{"compound": "InZn2N", "space_group": "R-3m", "method": "r²SCAN+SOC", "V/N [Å^3/atom]": 15.0}
{"compound": "CaSn2S3", "space_group": "P-3m1", "method": "MS0", "V/N [Å^3/atom]": 24.6}
{"compound": "SnAg4Au", "space_group": "Pm", "method": "r²SCAN", "V/N [Å^3/atom]": 18.5}
{"compound": "1T-HfS2", "method": "PET-OMat-S+D3(BJ) (machine-learned potential)", "V/N [Å^3/atom]": 21.5}
{"compound": "ZrScSi2P2", "space_group": "P4mm", "method": "GGA-PBEsol", "V/N [Å^3/atom]": 16.7}
{"compound": "ZrTi5Te4", "space_group": "Cmmm", "method": "r²SCAN+D3(BJ)-ATM", "V/N [Å^3/atom]": 22.5}
{"compound": "ordered Cs0.25K0.25Rb0.5LiTe", "space_group": "I4mm", "method": "r²SCAN+D4", "V/N [Å^3/atom]": 32.4}
{"compound": "MoCo", "space_group": "P4/mmm", "system": "+2% biaxial strain in the (001) plane", "method": "r²SCAN", "V/N [Å^3/atom]": 13.0}
{"compound": "V3B4", "space_group": "Immm", "method": "r²SCAN", "V/N [Å^3/atom]": 8.4, "experiment": "volume 8.52 Å³/atom (diffraction)"}
{"compound": "RhIr5Si4", "space_group": "C2/m", "method": "MACE-MPA-0 (machine-learned potential)", "V/N [Å^3/atom]": 14.4}
{"compound": "InHg2AgS4", "space_group": "I-42m", "system": "+3% axial strain in the [001] direction", "method": "r²SCAN+SOC", "V/N [Å^3/atom]": 25.3}
{"compound": "Rb2TeBr4", "space_group": "I4/mmm", "method": "GGA-PBEsol", "V/N [Å^3/atom]": 38.2}
{"compound": "BiYNa2Te3Se", "space_group": "Pm", "system": "under biaxial strain of -1% in the (010) plane", "method": "PET-MAD-S 1.6 (machine-learned potential)", "V/N [Å^3/atom]": 30.5}
{"compound": "AlLuO3", "space_group": "Imma", "method": "GGA-PBEsol", "V/N [Å^3/atom]": 9.9}
{"compound": "Al6PdCa", "space_group": "P4/mmm", "method": "HSE", "V/N [Å^3/atom]": 19.3}
{"compound": "AlMoTi2N2", "space_group": "Imm2", "system": "under 8 GPa pressure", "method": "r²SCAN+SOC", "V/N [Å^3/atom]": 11.5}